With PBE, we obtain for ordered Rb₀.₅K₀.₅Cu [No. 225] (under an applied pressure of 2 GPa) a volume of 29.2 Å³/atom.
With PET-OMat-S (machine-learned potential), we obtain for L12 PtFe₃ a volume of 13.1 Å³/atom. Measurements on it find a volume of 12.97 Å³/atom (diffraction).
Calculations on Janus SnSSe [No. 156] with HSEsol yield a computed band gap of 1.39 eV. In the lab, SnSSe (alloy, P-3m1) shows a band gap of 1.59 eV (nanostructure, diffuse reflectance).
Calculations on ordered Sc₀.₅Al₀.₅N [No. 8] with PET-OMAD-S (machine-learned potential) yield an energy of formation of -1.58 eV/atom.